First-principles data

PBE run on ordered Ge1.5Si1.5N4 (space group Imm2), [100] axis strained uniaxially by +1.5% finished: atomic volume = 9 A^3/atom
PBE run on WTa (space group Cmme) finished: mean density of states in a window of roughly ±0.2 eV centred on E_F = 0.708 states/eV per atom, ⟨v_F⟩ = 5.735 10⁵ m/s
HSE06 run on ordered AlSe0.5S0.5 (space group P3m1) finished: calculated energy gap = 2.0 eV
WC run on TaWRu2Co2 (space group Imm2) finished: magnetic moment = 0.1 μB per atom
HSE06@PBE run on zinc indium telluride (space group I-4), (001) plane strained biaxially by -1% finished: calculated energy gap = 1.6 eV [observed: unstrained ZnIn2Te4 (I-4): band gap 1.4 eV (roughly, a direct gap, at an unstated temperature, by optical absorption)]
MACE-MPA-0+D3(BJ) (machine-learned potential) run on Ti2YKO6 (space group I-42m) finished: lowest zone-center optical phonon frequency (negative if imaginary) = -134.1 1/cm
PBEsol run on t-zirconium oxide, (110) plane strained biaxially by +1% (remark: without LO-TO splitting) finished: maximum zone-center phonon frequency (no LO-TO splitting) = 631 1/cm [observed: unstrained ZrO2 (tetragonal, P42/nmc): highest zone-centre phonon 648 cm⁻¹ (powder, Raman spectroscopy)]
PBEsol run on HfZnO3 (space group R3c), shear strain of +4.5% between the [11-20] and [0001] directions finished: energy relative to the unstrained structure = 5.792 meV/atom, σ_shear = 3.616 GPa
PBE run on Zr2NbN3 (space group Fmmm) finished: a-axis length = 4.534 angstrom, cell parameter along the b axis = 4.536 angstrom, c-axis lattice parameter = 13.63 angstrom, density ρ = 7.520 g/cc, mean NN distance = 2.239 angstrom
r2SCAN run on Al3TiC3 (space group P6_3/mmc) finished: mean density of states in a window of roughly ±0.4 eV centred on E_F = 0.218 states/eV per atom
PET-OMAD-S (machine-learned potential) run on PbSn2Si (space group Pmm2), [010] axis strained uniaxially by +0.75% finished: atomic volume = 32 A^3/atom
r2SCAN run on SnHgSeTe (space group R3m) (remark: doubtful: it includes the strain energy of another functional's geometry) finished: ΔE_f = -0.2 eV atom⁻¹
PBE run on AlMo6Ti (space group Pm-3), [111] axis strained uniaxially by +1.5% finished: calculated energy gap = 0.0 eV
PBEsol run on CuPtV2Sc2 (space group P4/mmm) finished: atomic volume = 16 A^3/atom
WC run on Ru3Ir (space group Pmm2), +1.5% biaxial strain in the (010) plane finished: mean density of states in a window of roughly ±0.2 eV centred on E_F = 0.835 states/eV per atom, ⟨v_F⟩ = 5.636 10⁵ m/s
PET-MAD-S 1.6+D3(BJ) (machine-learned potential) run on MoWSSe3 (space group P3m1), (0001) in-plane biaxial strain of -2.25%, no out-of-plane cell relaxation finished: energy relative to the unstrained structure = 15.34 meV/atom, average of the two in-plane principal stresses (tension taken as positive) = -5.763 GPa
PBEsol run on Mo3S5Te, sheet finished: calculated energy gap = 1.6 eV
r2SCAN run on Heusler AlMn2V (space group Fm-3m) (remark: doubtful) finished: atomic volume = 14 A^3/atom
PBE run on aluminium tantalate (space group Cmc2_1) finished: density ρ = 6.142 g/cc, mean NN distance = 1.851 angstrom, a-axis length = 3.635 angstrom, cell parameter along the b axis = 16.12 angstrom, c-axis lattice parameter = 5.018 angstrom, average distance from the Al site to its 9 nearest neighbors = 2.430 angstrom [observed: AlTaO4 (alumotantite, Pbcn): density 7.47 g/cm³]
PBEsol run on YNaAsBr (space group P4/mmm), (001) plane strained biaxially by -1% finished: calculated energy gap = 0.0 eV
rSCAN run on ZrSiSe4 (space group P-4m2) finished: mean density of states in a window of roughly ±0.2 eV centred on E_F = 0.157 states/eV per atom
PBE run on κ-carbide AlFe3C, (110) plane strained biaxially by -0.75% finished: magnetic moment = 0.5 μB per atom
PBE run on Ge2STe (space group P4/mmm) finished: atomic volume = 24 A^3/atom
PBE run on ZrHfY4O10 (space group Amm2) finished: a-axis length = 10.91 angstrom, cell parameter along the b axis = 4.117 angstrom, c-axis lattice parameter = 11.23 angstrom, density ρ = 5.170 g/cc, mean NN distance = 2.128 angstrom, shortest bond length from Y to its first coordination sphere = 2.191 angstrom
PBE run on MgSiN2 (space group R3m) (remark: without LO-TO splitting) finished: maximum zone-center phonon frequency (no LO-TO splitting) = 1030 1/cm [observed: MgSiN2 (wurtzite-derived orthorhombic, Pna21): highest zone-centre phonon 1026 cm⁻¹ (powder, Raman)]
rigid-ion Morse (force field) run on Sr2CaTi2O7 (space group I4mm), +1.5% uniaxial strain along [001], other dimensions held finished: energy relative to the unstrained structure = 1.910 meV/atom, applied uniaxial stress (σ > 0 for tension) = 3.128 GPa
LDA run on B2 ZnY, (111) plane strained biaxially by -1% finished: lowest zone-center optical phonon frequency (negative if imaginary) = 147.7 1/cm
r2SCAN run on PdAg2O2 (space group Immm), at a pressure of 4 GPa finished: lowest zone-center optical phonon frequency (negative if imaginary) = 36.63 1/cm
MACE-MPA-0+D3(BJ) (machine-learned potential) run on Ca2BiTaO6 (space group P21/c) finished: atomic volume = 14 A^3/atom
PBE run on bismuth oxyselenide (space group I4/mmm), [001] axis strained uniaxially by -0.75% (remark: without LO-TO splitting) finished: maximum zone-center phonon frequency (no LO-TO splitting) = 417 1/cm
GFN1-xTB (tight binding) run on Mo2W2SSe7 (space group Pm) (remark: doubtful: it relaxed to a cell whose proportions differ from the given one's by over 8%) finished: calculated minimum direct energy gap = 1.390 eV
PET-OMAD-S (machine-learned potential) run on ordered Sn0.5Si4.5C (space group P3), (0001) plane strained biaxially by +1% finished: energy relative to the unstrained structure = 2.590 meV/atom, average of the two in-plane principal stresses (tension taken as positive) = 2.428 GPa